crystal & space group & system & functional & result & experimental value \\
\hline
monoclinic SrCaMg$_4$Sb$_4$ & C2/m & - & revTPSS & formation energy per atom -0.77 eV atom⁻¹ & - \\
cubic sodium monosulfide & - & under biaxial strain of +1% in the (001) plane & vdW-DF & atomic volume 24.8 Å3/atom & unstrained Na2S (Fm-3m): volume = 23.39 Å³/atom (diffraction) \\
half-Heusler ScAuSn & F$\bar{4}$3m & - & PET-MAD-S 1.6 (machine-learned potential) & formation energy per atom -0.84 eV atom⁻¹ & - \\
L12 YAl3 & Pm-3m & - & PBEsol & λ$_e$-ph 0.257; electronic mean free path ℓ at 300 K 18.00 nm & - \\